{"formula": "chalcopyrite AgGaSe2", "xc": "PBE+D3", "bulk modulus [GPa]": 57, "experiment": "bulk modulus 59.8 GPa (chalcopyrite)"}
{"formula": "NiAs-type NbS", "case": "+1% (0001) biaxial strain", "xc": "DFT-r2SCAN", "V/N [Å³/atom]": 15.8, "experiment": "unstrained NbS (P63/mmc): volume 15.42 Å³/atom (diffraction)"}
{"formula": "α-KHF2", "case": "-0.75% [110] uniaxial strain", "xc": "DFT-PBEsol", "static dielectric constant": 6.0}
{"formula": "GeS", "case": "2D slab", "xc": "DFT-PBE", "ionization energy [eV]": 5.12}
{"formula": "ordered YSc0.5Ga0.5N2", "sg": "P4mm", "xc": "DFT-PBE", "m_h* (harmonic average over directions) [m_e]": 0.365}
{"formula": "ordered In0.5Ga0.25Al0.25N", "sg": "P3m1", "xc": "GFN1-xTB (tight binding)", "V/N [Å³/atom]": 14.9}
{"formula": "CaAgAs", "sg": "P-62m", "case": "-0.8% biaxial strain in the (0001) plane", "xc": "PBE+D3(BJ)", "V/N [Å³/atom]": 20.6, "experiment": "unstrained CaAgAs (P-62m): volume 21.32 Å³/atom (diffraction)"}
{"formula": "HfVN2", "sg": "P4/mmm", "xc": "DFT-PBEsol", "lowest zone-center optical phonon frequency (negative if imaginary) [cm⁻¹]": 145.4}
{"formula": "tantalum vanadium niobium carbide (Ta2VNb3C6)", "sg": "C2/m", "case": "+0.75% (100) biaxial strain", "xc": "DFT-PBEsol", "electronic DOS in a window of about ±0.4 eV centered on the Fermi energy [states/eV per atom]": 0.394, "strain-induced change in total energy [meV per atom]": 2.864, "⟨σ_∥⟩ (tension positive) [GPa]": 5.847}
{"formula": "Ge2SbScTe5", "sg": "P3m1", "case": "+1% [1-100] uniaxial strain", "xc": "rev-vdW-DF2", "a [Å]": 4.244, "unit-cell parameter c [Å]": 17.01, "density [g/cc]": 5.985, "average nearest-neighbor distance [Å]": 2.929, "min. Ge–1NN distance [Å]": 2.903, "distance from germanium to the furthest atom in its first coordination sphere [Å]": 3.109}
{"formula": "Si2GeO6", "sg": "C2", "case": "+2.4% (001) biaxial strain", "xc": "DFT-PBEsol", "m_e* [m_e]": 0.53}
{"formula": "SiC", "sg": "P63/mmc", "xc": "GFN1-xTB (tight binding)", "calculated minimum vertical band gap [eV]": 4.148, "experiment": "SiC (3C, F-43m): smallest direct gap 6.0 eV (298 K)"}
{"formula": "InB2As3", "sg": "Fmm2", "xc": "rVV10", "formation energy from the elements [eV per atom]": 0.45}
{"formula": "manganese telluride (MnTe)", "sg": "P63/mmc", "case": "[0001]–[1-100] shear strain: +1.5%", "xc": "DFT-PBEsol", "magnetic moment per atom [μB/atom]": 0.00}
{"formula": "ordered Cu2Sb0.5As0.5", "sg": "P4mm", "case": "-1% [100] uniaxial strain", "xc": "DFT-PBEsol", "V/N [Å³/atom]": 14.8}
{"formula": "HfB2", "sg": "P6/mmm", "case": "on the lattice of AlB2", "xc": "DFT (LDA)", "lowest zone-center optical phonon frequency (negative if imaginary) [cm⁻¹]": 558.9}
{"formula": "Cu2OSe", "sg": "P-4m2", "case": "[100]–[001] shear strain: +6.75%", "xc": "DFT-r2SCAN", "electronic DOS in a window of about ±0.2 eV centered on the Fermi energy [states/eV per atom]": 0.435, "Fermi velocity averaged over the Fermi surface [10⁵ m/s]": 4.567}
{"formula": "CuPSe2", "sg": "R3m", "xc": "DFT-PBE", "calculated band gap E_g [eV]": 0.00}
{"formula": "TiSiO4", "sg": "P2", "xc": "SevenNet-l3i5 (machine-learned potential)", "V/N [Å³/atom]": 17.0}
{"formula": "sodium antimonide (NaSb)", "sg": "P4/mmm", "xc": "DFT-PBEsol", "bulk modulus [GPa]": 37}
{"formula": "Nb2CN", "sg": "P-3m1", "case": "+1% (0001) biaxial strain", "xc": "LAK", "electronic DOS in a window of about ±0.2 eV centered on the Fermi energy [states/eV per atom]": 0.454, "strain-induced change in total energy [meV per atom]": 4.239, "⟨σ_∥⟩ (tension positive) [GPa]": 6.258}
{"formula": "ScInS2Te", "sg": "Imm2", "xc": "PET-OMAD-S (machine-learned potential)", "V/N [Å³/atom]": 30.7}
{"formula": "PbGe4Se3Te2", "sg": "R3m", "case": "under biaxial strain of +2.4% in the (0001) plane, other dimensions fixed", "xc": "DFT-PBEsol", "calculated minimum vertical band gap [eV]": 0.456}
{"formula": "Mo6PtAl", "sg": "Pm-3", "case": "-0.8% biaxial strain in the (110) plane", "xc": "EAM (force field)", "V/N [Å³/atom]": 16.1}
{"formula": "ordered ZrGe0.5Si0.5O4", "sg": "I-4", "xc": "HSE06@PBE", "calculated minimum vertical band gap [eV]": 6.200}
{"formula": "magnesium titanium chloride (MgTiCl3)", "sg": "Cmcm", "xc": "DFT-PBE", "V/N [Å³/atom]": 21.9}
{"formula": "HfZrO4", "sg": "Pc", "xc": "DFT-PBE", "V/N [Å³/atom]": 11.4}
{"formula": "magnesium lanthanum yttrium oxide (MgLaYO4)", "sg": "I4mm", "xc": "MACE-MPA-0 (machine-learned potential)", "V/N [Å³/atom]": 13.1}
{"formula": "Ta2O5", "sg": "Pmm2", "xc": "DFT-PBE", "a [Å]": 3.866, "b [Å]": 7.416, "unit-cell parameter c [Å]": 6.231, "density [g/cc]": 8.215, "average nearest-neighbor distance [Å]": 1.949, "min. Ta–1NN distance [Å]": 1.929, "experiment": "Ta2O5 (phase not stated): density 8.2 g/cm³ (printed as specific gravity)"}
{"formula": "ruthenium platinum nickel germanide (Ru2PtNiGe4)", "sg": "Pm", "xc": "MACE-MPA-0 (machine-learned potential)", "formation energy from the elements [eV per atom]": -0.36}
{"formula": "yttrium niobium oxide (YNbO4)", "sg": "P-4m2", "xc": "MACE-MPA-0 (machine-learned potential)", "remark": "without LO-TO splitting", "highest-frequency Γ mode without LO–TO splitting [cm⁻¹]": 630, "experiment": "YNbO4 (M fergusonite (monoclinic), C2/c): highest zone-centre phonon 815 cm⁻¹ (powder, Raman-active modes only, Raman spectroscopy)"}
{"formula": "Cd2SO", "sg": "P4/mmm", "xc": "DFT-PBE", "V/N [Å³/atom]": 17.3}